Simulation summary

Measurements on BeLiAs (P4/nmm) find a = 3.749, c = 6.219 Å (X-ray diffraction) and a density of 3.41 g/cm³ (ZrSiS type, single crystal). Calculations on BeLiAs in P4/nmm with DFT-LDA yield an a-axis length of 3.686 Å, a c lattice constant of 6.085 Å, a density of 3.651 g/cc, an average nearest-neighbor distance ⟨d_NN⟩ of 2.398 Å and a shortest interatomic distance of 2.298 Å. With AM05, we obtain for Ga₃InAl₂As₆ in P31m (remark: doubtful: it includes the strain energy of another functional's geometry) a formation enthalpy of -0.3 eV atom⁻¹. Calculations on neutral interstitial oxygen (Oᵢ) in ScYSi₂O₇ in C2 (33-atom supercell, elemental reference states) with GGA-PBEsol (remark: doubtful: it includes the strain energy of another functional's geometry) yield a defect formation energy of 1.5 eV. Calculations on Zr₃HfN₄ in P6̄m2 with GGA-PBEsol yield a calculated E_gap of 0.0 eV. With DFT-LDA, we obtain for the pyrite-type palladium diselenide (010) surface (film 12.5 angstroms in thickness) (remark: doubtful: it includes the strain energy of another functional's geometry) an E_surf of 0.6 J m-2. Calculations on Cd3F2Br2Cl2 in Fmmm with GGA-PBE yield a formation enthalpy of -1.3 eV atom⁻¹. With rSCAN, we obtain for substitutional gallium on the silicon site (GaSi) (site 1 of 2) in SnGe₃Si₂N₈ in Pm (on 1 of 4 sublattice sites) (remark: doubtful: it includes the strain energy of another functional's geometry) a substitution energy E_sub of 2.9 eV. With MACE-MPA-0 (machine-learned potential), we obtain for ZnCd3S3Se in Amm2 a bulk modulus B of 51 GPa. Calculations on a neutral interstitial fluorine atom (Fᵢ) in Ge₃N₄ (germanium nitride) in I4̄3d (supercell size: 28 atoms) with PBE+D3(BJ) yield a total spin magnetic moment of the cell of 1 μ_B and a maximum atom-resolved spin moment of 0.093 μ_B. Calculations on a sheet of W2MoS6 in Cm (1 layer) with GGA-PBE yield an ionization potential of 5.8 eV. With GGA-PBE, we obtain for ScInO3 in R-3 an a-axis length of 5.474 Å and a c lattice constant of 14.58 Å. With GGA-PBE, we obtain for the (110) surface of Ru2FeSi in Fm-3m (8.3 Å film) a DOS near E_F (about ±0.2 eV) of 0.897 states/eV per atom, a near-E_F spin polarization of 15.91 % and a maximum atom-resolved spin moment of 3.000 μ_B.